First-principles data

Within revPBE+D3(BJ), Cu3PSb (P-6m2) (at 15 GPa) is found to have a mean atomic volume of 15.8 Å³/atom.
trigonal CdHgSeTe (P3m1, #156) was studied in PET-OMat-S (machine-learned potential), where its mean atomic volume equals 33.4 Å³/atom.
Within GFN1-xTB (tight binding), Ga3AlN4 (Pm) (-2% biaxial strain in the (001) plane) is found to have a mean atomic volume of 12.5 Å³/atom.
tetragonal NdZn₂Si₂ (I4/mmm, #139) was studied in r2SCAN meta-GGA, where its mean atomic volume equals 18.0 Å³/atom.
tetragonal Hf₃TiO₈ (I-42m, #121) (external pressure of 4 GPa) was studied in PET-OMAD-S+D3(BJ) (machine-learned potential), where its mean atomic volume equals 10.3 Å³/atom.
tetragonal BaRhAgIn₂ (I4mm, #107) was studied in DFT (PBEsol), where its mean atomic volume equals 24.5 Å³/atom.
Within CHGNet 0.3.0 (machine-learned potential), rhombohedral MgZnO₂ (R-3m, #166) (-2% [0001] uniaxial strain) is found to have a mean atomic volume of 9.8 Å³/atom.
tetragonal RhCuAl₄ (P4/mmm, #123) (external pressure of 2.5 GPa) was studied in PET-OMat-S (machine-learned potential), where its mean atomic volume equals 16.3 Å³/atom.
Within r2SCAN meta-GGA, tetragonal bismuth oxytelluride (I4/mmm, #139) is found to have a mean atomic volume of 20.4 Å³/atom.
Within EAM (force field), monoclinic FeCoNi (P2/m, #10) (+0.8% [001] uniaxial strain) is found to have a mean atomic volume of 11.3 Å³/atom.
Within DFT (PBEsol), orthorhombic NaLiAl₂Se₄ (C222₁, #20) is found to have a mean atomic volume of 25.1 Å³/atom.
Within rev-vdW-DF2, FeSe (P4/nmm) (+3% uniaxial strain along [110]) (remark: doubtful) is found to have a mean atomic volume of 18.4 Å³/atom. When unstrained FeSe (P4/nmm) is measured, the volume is 19.65 Å³/atom (293 K, diffraction).
Within PET-OMAD-S (machine-learned potential), tetragonal Cs₂BaPbCl₆ (P4/mmm, #123) is found to have a mean atomic volume of 38.7 Å³/atom.
monoclinic Co₂Ni₃Cu₂ (Cm, #8) (-0.8% [001] uniaxial strain) was studied in PET-OMat-S (machine-learned potential), where its mean atomic volume equals 11.0 Å³/atom.
cubic Sc₆InSnC₂ (Fm-3m, #225) was studied in MACE-MPA-0 (machine-learned potential), where its mean atomic volume equals 18.6 Å³/atom.
trigonal Bi₂Se (P-3m1, #164) was studied in PBE+D3, where its mean atomic volume equals 31.4 Å³/atom.
Within EAM (force field), CoTi2 (Fm-3m) is found to have a mean atomic volume of 17.8 Å³/atom. In the lab, CoTi2 (Fd-3m) shows a volume of 12.70 Å³/atom (diffraction).
Within PET-MAD-S 1.6 (machine-learned potential), InAl2PAs2 (Imm2) (-2.4% biaxial strain in the (010) plane) is found to have a mean atomic volume of 23.0 Å³/atom.
rhombohedral TiMo (R-3m, #166) was studied in DFT (PBE), where its mean atomic volume equals 16.4 Å³/atom.
Within MACE-MPA-0 (machine-learned potential), monoclinic TiNbMoSi₆ (P2, #3) (+0.75% (001) biaxial strain) is found to have a mean atomic volume of 14.2 Å³/atom.
Ga3O4 (Fd-3m) (+1.6% uniaxial strain along [001]) was studied in DFT (PBE), where its mean atomic volume equals 11.5 Å³/atom.
wurtzite SiGe (P6₃mc, #186) (+1.2% (11-20) biaxial strain) was studied in DFT-LDA, where its mean atomic volume equals 21.6 Å³/atom.
NiHgAsBr (P3m1) was studied in SevenNet-l3i5 (machine-learned potential) (remark: doubtful: it relaxed to a cell whose proportions differ from the given one's by over 8%), where its mean atomic volume equals 23.5 Å³/atom.
zinc-blende indium antimonide (F-43m, #216) was studied in PET-OMat-S (machine-learned potential), where its mean atomic volume equals 36.5 Å³/atom. Measurements on it find a volume of 34.12 Å³/atom (diffraction).